First-principles data

CrB-type VB by GGA-PBEsol -> enthalpy of formation -0.91 eV atom⁻¹ [experimental value: formation enthalpy = -138.49 kJ/mol (298 K)]
orthorhombic CuGeO3 [Pmma] by HSE06+D3(BJ) (remark: not the ground state) -> calculated band gap Eg 3.42 eV [experimental value: band gap = 3.5 eV (orthorhombic chain germanate, optical absorption)]